Simulation summary

Crystal, Space group, Theory, Atomic volume [Å^3/atom], observed
C40 VSi₂, "P6₂22, no. 180", PBEsol, 12, volume 12.82 Å³/atom (diffraction)